Calculated properties

| formula | space group | system | measured | functional | remark | result |
|---|---|---|---|---|---|---|
| tetragonal CSi6Sn | No. 111 | +2.4% biaxial strain in the (001) plane | - | HSE | - | elastic strain energy 11.57 meV per atom; half-trace of the in-plane stress tensor (compression negative) 4.199 GPa |
| rhombohedral AuCdNiSr | No. 160 | on the lattice of SrNiAuZn | - | GGA-PBEsol | - | lowest zone-centre optic mode frequency (negative when imaginary) 80.86 cm⁻¹ |
| tetragonal CdHgTe4Zn2 | No. 111 | - | - | SOGGA | without LO-TO splitting | highest phonon wavenumber at q = 0 (without LO–TO splitting) 173 cm⁻¹ |
| Cu2Al2Te2SeS | P1 | - | - | PET-MAD-S 1.6 (machine-learned potential) | - | VRH shear modulus G 27.43 GPa; E_VRH 71.63 GPa; maximum zone-centre phonon frequency ω_max of the modelled cell 388.0 cm⁻¹; ΔH_mix relative to Cu2Al2SeS3 (C2) and Cu2Al2Te3Se (C2) 18.64 meV per atom; Poisson's ratio (Hill) 0.306; longitudinal sound velocity v_l (polycrystalline) 4.494 km/s |
| cubic Cu3PS4 | No. 215 | - | - | r²SCAN | - | mass density 4.230 g/cm³; mean nearest-neighbour (NN) spacing 2.171 Å; a-axis length 5.159 Å; average nearest-neighbor distance at the 4-coordinate P site 2.105 Å |
| monoclinic AsP3Se2Te4 | No. 8 | - | - | PET-OMat-S+D3(BJ) (machine-learned potential) | without LO-TO splitting | highest phonon wavenumber at q = 0 (without LO–TO splitting) 322 cm⁻¹ |
| trigonal Ba2NiO6Pd | No. 164 | - | - | PBEsol+U | - | CBM effective mass 2.60 m₀ |
| CoCuAl | P4/nmm | - | - | SevenNet-0 (machine-learned potential) | - | VRH shear modulus G 39.46 GPa; E_VRH 107.8 GPa; elastic constant C11 157.6 GPa; elastic constant C12 135.5 GPa; elastic constant C13 114.0 GPa; elastic constant C33 162.6 GPa |
| Ag2CdZn3Ga2S8 | P1 | - | - | SevenNet-l3i5 (machine-learned potential) | - | E_form -0.63 eV per atom |
| Tl7InS4 | P3m1 | - | - | HSE | - | reciprocal of the direction-averaged inverse hole effective mass 0.834 m₀; VRH shear modulus G 5.85 GPa; E_VRH 14.95 GPa; maximum zone-centre phonon frequency ω_max of the modelled cell 215.3 cm⁻¹; ΔH_mix relative to In2S (P-3m1) and Tl2S (P-3m1) -2.094 meV per atom; Poisson's ratio (Hill) 0.278 |
| trigonal Al3PtTa2 | No. 156 | - | - | HSE | - | E_form -0.32 eV per atom |
| trigonal Ag2Br6Hf | No. 162 | - | - | HSE06+D3 | - | volume 30.2 Å3/atom |
| Ba2SnPb3O6 | P1 | - | - | HSE | doubtful: it includes the strain energy of another functional's geometry | ΔH_mix relative to BaSn2O3 (C2/c) and BaPb2O3 (C2/c) -5.455 meV per atom |
| Bi2WO6 | Aea2 | at 8 GPa | Bi2WO6 (Pca21) at ambient pressure: volume = 13.55 Å³/atom (diffraction) | GGA-PBEsol | - | volume 12.6 Å3/atom |
| trigonal BaLi2S2 | No. 164 | - | - | r²SCAN | - | volume 22.7 Å3/atom |
| tetragonal AgLaOSe | No. 129 | +1% uniaxial strain along [001] | - | r²SCAN | without LO-TO splitting | highest phonon wavenumber at q = 0 (without LO–TO splitting) 438 cm⁻¹ |